We ran HSEsol on a (100)-oriented surface of F1 Pr1 S1 [P4/nmm, No. 129] (d_slab = 5.8 Å) (remark: doubtful) and found that its ionization energy is 5.8 eV.

When B2 Cr1 Mo2 Ni1 [Pnc2, No. 30] is calculated with DFT-r2SCAN, the density of states within about 0.4 eV of the Fermi level is 0.648 states/eV per atom and the energy of mixing from CrMoB and NiMoB in the P4/nbm structure is 25.07 meV/atom.

When LiCu3TiTe4 [P-43m] is calculated with HISS, the computed widest gap near the Fermi level is 2.033 eV and the computed gap between filled and empty levels is 2.033 eV. In the lab, it shows a band gap of 1.34 eV (powder, diffuse reflectance).

When sulfur substituting for oxygen (S_O) (site 2 of 2) in a sheet of I1 O1 Sc1 (substitution level 1/8) is calculated with DFT-HSE06 (remark: doubtful), the electron affinity is 3.4 eV.

When the (10-10) surface of LaIrSb [P-62m] (6.5 Å film) is calculated with DFT-PBEsol, the mean distance to the nearest neighbour is 2.786 Å, the distance between the film's outermost nuclei is 5.178 Å and the shortest distance between two atoms is 2.623 Å.

When the (110) surface of Pd3Se4 [C2/m] (10.9 Å film) is calculated with DFT-r2SCAN, the mean distance to the nearest neighbour is 2.491 Å, the distance between the film's outermost nuclei is 9.497 Å and the shortest distance between two atoms is 2.436 Å.

We ran PET-OMAD-S (machine-learned potential) on a neutral Sn vacancy (next to 4 Si) in Sn2Si9C [P3m1] (36-atom cell, from the pure elements) and found that its defect formation energy is 1.1 eV.

We ran vdW-DF-cx on iron substituting for chromium (Fe_Cr) in Cr1 V3 [P4/mmm, No. 123] (substitution level 1/8) (remark: doubtful: it includes the strain energy of another functional's geometry) and found that its substitution energy is -0.8 eV.